DFT results

Li2TiF6 (P-31m)
functional: HSE06
calculated direct band gap: 6.963 eV

PtNiSi2 (Pmn21)
functional: r2SCAN
electron-phonon coupling strength λ: 0.310
300 K electron mean free path: 9.903 nm

BaIr (R3̄m), at 4 GPa
functional: r2SCAN
V/N: 27 Å³ per atom

CsRbAg2BrCl3 (Cm)
functional: PBEsol
reciprocal of the direction-averaged inverse hole effective mass: 1.620 m_0
G_VRH: 5.96 GPa
Young's modulus E in the Hill approximation: 16.13 GPa
Poisson's ratio (Voigt–Reuss–Hill average): 0.353
longitudinal acoustic velocity (polycrystalline average): 2.512 km/s

CdHBr (P1)
functional: r2SCAN
V/N: 28 Å³ per atom

ScLa₂Al₂ (Cmmm)
functional: r²SCAN+SOC
electronic DOS in a window of about ±0.2 eV centered on the Fermi energy: 1.023 states/eV per atom

Hf3PtAl3Si2 (P-62m)
functional: PBEsol
room-temperature resistivity: 135 μΩ·cm

BeZnSe₂ (P4̄m2)
functional: r2SCAN
frequency of the lowest Γ-point optical mode (negative values denote imaginary frequencies): 104.0 cm^-1
mean electronic dielectric constant ε_∞: 5.971
direction-averaged n(0): 2.444
optical birefringence (extraordinary minus ordinary): 0.022

Sr₄GeTeI₂ (P2/m), under uniaxial strain of +3% in the [100] direction, other dimensions fixed
functional: PBEsol+D3(BJ)
total energy per atom referenced to zero strain: 4.311 meV atom⁻¹
uniaxial stress σ (positive in tension): 1.460 GPa

Ga₂SeS (R3m), uniaxial [11̄00] strain of -0.5%
functional: rVV10
remark: without LO-TO splitting
highest Γ-point phonon frequency: 325 cm^-1
observed: unstrained GaSe0.5S0.5 (alloy, layered hexagonal, P63/mmc): highest zone-centre phonon 340 cm⁻¹ (Raman spectroscopy)

MoGa3 (Pm-3m)
functional: PBEsol+DMFT
largest screened d-shell local moment in the paramagnetic phase: 0.755 μ_B
largest unscreened (instantaneous) d-shell local moment: 1.921 μ_B
effective mass enhancement: 1.701

Rb₂PtC₂ (P3̄m1)
functional: PET-OMAD-S (machine-learned potential)
E_form: 0.0 eV atom⁻¹